DFT results

* monoclinic Si3N4 in C2/m, #12: r2SCAN energy of formation -1.13 eV per atom [measured: Si3N4 (P63): formation enthalpy -828 kJ/mol (powder, 298.15 K, fluorine combustion calorimetry)]
* orthorhombic GaSbO4 in P21212, #18: r2SCAN+rVV10 energy of formation -1.86 eV per atom
* tetragonal Hf3SiO8 in I-42m, #121: r2SCAN energy of formation -3.57 eV per atom
* Bi2Zr6O15 in Pc: r2SCAN energy of formation -3.17 eV per atom
* rhombohedral SnGe8As in R-3m, #166: r2SCAN+rVV10 energy of formation 0.00 eV per atom
* orthorhombic ordered TiGe0.5Si1.5 in Pmma, #51: r2SCAN energy of formation -0.51 eV per atom
* Ca3Y2Hf7Al2Te5 in I4/mmm: PBEsol energy of formation -0.90 eV per atom
* cubic Ni5Nb in F-43m, #216: r2SCAN energy of formation -0.18 eV per atom